Calculated properties

[PET-OMat-S (machine-learned potential)] tetragonal NiCuYGe2 (I-4m2): K_0 = 110 GPa
[DFT-PBEsol] Hf3Ti3Mo2Ga4 (C2/m): speed of sound (longitudinal, polycrystalline) = 4.954 km/s, v_t (polycrystal) = 2.656 km/s, θ_D from the mean sound velocity = 346.5 K
[PET-OMat-S+D3(BJ) (machine-learned potential)] SiBr4 (I-42m): atomic volume = 34.4 A^3/atom [lab value: SiBr4 (P21/c): volume = 33.91 Å³/atom (147 K, diffraction)]
[DFT (r2SCAN)] LiAgTa2O6 (R3): theoretical E_g = 2.79 eV
[LAK] monoclinic Ti2HfZn3N6 (C2/m) (remark: doubtful): directionally averaged hole effective mass (harmonic mean) = 0.385 m_e
[SCAN] orthorhombic RhZrSi (Pnma): mean density of states in a window of roughly ±0.4 eV centred on E_F = 0.594 states/eV per atom
[PET-MAD-S 1.6 (machine-learned potential)] monoclinic AlInSe3 (Cc): atomic volume = 27.7 A^3/atom
[r²SCAN+rVV10] Sn2SeS (Pm): atomic volume = 25.6 A^3/atom
[PBEsol+DMFT] hexagonal ZnV4C2Sb (P-6m2): largest long-lived d-shell local moment in the paramagnetic state = 0.245 μ_B, largest instantaneous d-shell moment m_inst = 1.831 μ_B, QP mass enhancement = 1.269
[hybrid DFT (HSE06)] Rb2HgF6 (Fm-3m): atomic volume = 19.1 A^3/atom
[AK13] TaN (I41md): theoretical direct gap E_g,dir = 1.120 eV
[non-SCC DFTB (tight binding)] wurtzite BN, -4.5% uniaxial deformation along [11-20]: theoretical E_g = 8.35 eV [lab value: unstrained BN (phase not stated): band gap = 5.9 eV (298 K)]
[DFT (r2SCAN)] tetragonal CoRh2Hf (P4/mmm): mean density of states in a window of roughly ±0.2 eV centred on E_F = 0.525 states/eV per atom, ⟨v_F⟩ = 4.601 10⁵ m/s, spin polarization around the Fermi energy = -46.65 %, max. atomic spin moment m_s = 2.080 μ_B
[r²SCAN+SOC] MoH (P63/mmc): atomic volume = 8.7 A^3/atom
[hybrid DFT (HSE06)] monoclinic BiPbO2F (P21/m), -1.5% uniaxial deformation along [001]: theoretical E_g = 3.25 eV
[DFT-PBEsol] tetragonal GaGe2P (I-42d): theoretical E_g = 0.40 eV
[DFT-PBEsol] In2B3N5 (I-4m2): E_form = -0.25 eV atom⁻¹
[PET-OMat-S (machine-learned potential)] trigonal B2Al4AsSb5 (P3m1): frequency of the lowest Γ-point optical mode (negative values denote imaginary frequencies) = 32.59 cm⁻¹
[rev-vdW-DF2] HfSnS2Se2 (P-1): mean density of states in a window of roughly ±0.4 eV centred on E_F = 0.190 states/eV per atom
[DFT (r2SCAN)] orthorhombic Al3InPAs3 (Pmm2), at 8 GPa: cell length a = 3.935 Å, cell length b = 3.935 Å, unit-cell parameter c = 11.12 Å, crystallographic density D_x = 4.355 g/cm³, mean nearest-neighbour distance = 2.385 Å, minimum distance from As to its nearest neighbors = 2.378 Å
[DFT-PBEsol] Hf3AgCu2 (P4/mmm) (remark: without LO-TO splitting): highest-frequency Γ mode without LO–TO splitting = 152 cm⁻¹
[PET-OMat-S (machine-learned potential)] rhombohedral AlNb2C (R3m): E_form = -0.53 eV atom⁻¹
[PET-MAD-S 1.6 (machine-learned potential)] calcite (CaCO3), under biaxial strain of +2.25% in the (10-10) plane: strain energy = 4.768 meV/atom, direction-averaged in-plane stress σ_ip (positive for tension) = 2.658 GPa
[DFT (r2SCAN)] NaFeI4 (I-4) (remark: not the ground state): E_form = -0.86 eV atom⁻¹